Within PBEsol, monoclinic SiGe (#4) (2/2 superlattice) is found to have a mean atomic volume of 19.2 Å3/atom.

Within PBEsol, PdPtTe2 (P-6m2) (4 + 4 superlattice) is found to have a mean atomic volume of 21.2 Å3/atom.

orthorhombic Ta-Nb-Pt compound TaNbPt (#69) was studied in SevenNet-0 (machine-learned potential), where its mean atomic volume equals 17.6 Å3/atom.

cubic Li-Y-Ag compound Li2YAg (#216) was studied in PBEsol, where its mean atomic volume equals 20.3 Å3/atom.

Within r2SCAN, BaCu2O2 (I41/amd) is found to have a mean atomic volume of 16.5 Å3/atom. In experiments on it, the volume is 16.48 Å³/atom (diffraction).

hexagonal barium nickel sulfide BaNiS3 (#194) was studied in PBEsol, where its mean atomic volume equals 20.5 Å3/atom.

Within HSE06, HfZrTiAlN (Amm2) (1 + 1 superlattice) is found to have a mean atomic volume of 15.9 Å3/atom.

monoclinic Ba-Li-Ag-Ga compound BaLiAgGa (#10) (1/1 superlattice) was studied in SevenNet-l3i5 (machine-learned potential), where its mean atomic volume equals 26.8 Å3/atom.

orthorhombic zirconium titanium germanide ZrTiGe4 (#22) (1/1 superlattice) was studied in PET-OMAD-S (machine-learned potential), where its mean atomic volume equals 16.6 Å3/atom.

monoclinic Ir-Rh-Co compound IrRhCo8 (#10) (1/1 superlattice) was studied in PET-OMat-S (machine-learned potential), where its mean atomic volume equals 11.7 Å3/atom.

monoclinic LaYAs2Te2 (#11) (2/2 superlattice) was studied in r2SCAN, where its mean atomic volume equals 27.5 Å3/atom.

alpha-silver gallate (#166) was studied in HSE06, where its mean atomic volume equals 12.0 Å3/atom. In experiments on AgGaO2 (Pna21), the volume is 13.59 Å³/atom (293 K, diffraction).

orthorhombic Ti-Ru compound TiRu2 (#65) was studied in PBEsol, where its mean atomic volume equals 14.0 Å3/atom.

B2 NdHg was studied in r2SCAN (remark: doubtful: the cells may be in different spin or electronic states, so their differences needn't come from the stated change), where its mean atomic volume equals 29.0 Å3/atom. In experiments on NdHg (Pm-3m), the volume is 26.98 Å³/atom (diffraction).

monoclinic niobium molybdenum arsenide NbMoAs2 (#5) (3/3 superlattice) was studied in r2SCAN, where its mean atomic volume equals 16.8 Å3/atom.

Within HISS, trigonal magnesium zinc sulfide MgZnS2 (#156) (2/2 superlattice) is found to have a mean atomic volume of 21.0 Å3/atom.

Within PBEsol, Sr2Sb2O4BrCl (Pm) (1 + 1 superlattice) is found to have a mean atomic volume of 21.4 Å3/atom.

Within MACE-MPA-0 (machine-learned potential), tetragonal strontium calcium niobium oxide SrCaNb2O6 (#123) (2/2 superlattice) is found to have a mean atomic volume of 13.4 Å3/atom.

trigonal Ti-Al-Sn compound Ti6AlSn (#164) (2/2 superlattice) was studied in PBEsol, where its mean atomic volume equals 16.8 Å3/atom.

Within vdW-DF2, trigonal sodium lithium scandium sulfide NaLiSc2S4 (#156) (1/1 superlattice) is found to have a mean atomic volume of 20.4 Å3/atom.

orthorhombic Ta-Re-W-Cr compound Ta4ReWCr2 (#25) was studied in PET-OMat-S (machine-learned potential), where its mean atomic volume equals 15.9 Å3/atom.

BaSrIn2Sn2H2 (Pm) (1 + 1 superlattice) was studied in HSE06, where its mean atomic volume equals 25.8 Å3/atom.

tetragonal hafnium bismuth antimonide HfBiSb (#129) (1/1 superlattice) was studied in r2SCAN, where its mean atomic volume equals 26.0 Å3/atom.

orthorhombic barium zirconium niobium oxide Ba2ZrNbO6 (#51) (2/2 superlattice) was studied in PBEsol, where its mean atomic volume equals 14.1 Å3/atom.

Within r2SCAN, tetragonal CaNiPdGeSi (#129) (1/1 superlattice) is found to have a mean atomic volume of 16.6 Å3/atom.

Within rigid-ion Morse (force field), SnGeO4 (Pmma) (2 + 2 superlattice) is found to have a mean atomic volume of 11.7 Å3/atom.

tetragonal CuInSeS (#81) (2/2 superlattice) was studied in SevenNet-0 (machine-learned potential), where its mean atomic volume equals 23.5 Å3/atom.

Within r2SCAN, VRu3 (Pm-3m) is found to have a mean atomic volume of 13.4 Å3/atom.

Within PBEsol, ZnIn2GeP4 (I-42m) is found to have a mean atomic volume of 22.4 Å3/atom.

Within r2SCAN, cubic Cu3AsS4 (#215) is found to have a mean atomic volume of 18.1 Å3/atom. As measured, Cu3AsS4 (Pmn21) has a volume of 18.27 Å³/atom (diffraction).

orthorhombic Mo-Pd-Au compound Mo2Pd3Au3 (#59) (2/2 superlattice) was studied in PET-OMat-S (machine-learned potential), where its mean atomic volume equals 16.1 Å3/atom.

tetragonal gallium bismuth arsenide Ga2BiAs (#115) was studied in r2SCAN, where its mean atomic volume equals 27.2 Å3/atom.